| crystal | space group | case | method | volume [Å³/atom] | experiment |
|---|---|---|---|---|---|
| In2NAs | P3m1 | +3% equibiaxial strain in (10-10) | PET-MAD-S 1.6 (machine-learned potential) | 22.2 | - |
| BaNi3 | R-3m | -2% [0001] uniaxial strain | DFT (PBEsol) | 18.4 | - |
| TiTa2CN2 | P3m1 | - | DFT (PBEsol) | 10.6 | - |
| CoPt2Ni | P4/mmm | - | EAM (force field) | 12.8 | - |
| CaZnAg4 | F-43m | - | rSCAN | 19.8 | - |
| Na2RuZnC6N6 | Fm-3m | - | hybrid DFT (HSE06) | 18.6 | - |
| SrCaSe4 | C2 | - | AM05 | 27.0 | - |
| CsRbLi2Hg2S4 | Cmm2 | - | DFT (r2SCAN) | 27.1 | - |
| rock-salt GaTe | Fm-3m | +1.5% equibiaxial strain in (001) | DFT (LDA) | 24.9 | unstrained GaTe (C2/m): volume = 29.94 Å³/atom (diffraction) |
| BaIr | R-3m | 6 GPa | r²SCAN+D3(BJ) | 25.6 | - |
| LuScS2O6ClF | Pm | - | SevenNet-0 (machine-learned potential) | 15.9 | - |
| RhCu2In | P4/mmm | +2.4% [001] uniaxial strain | DFT (PBEsol) | 14.1 | - |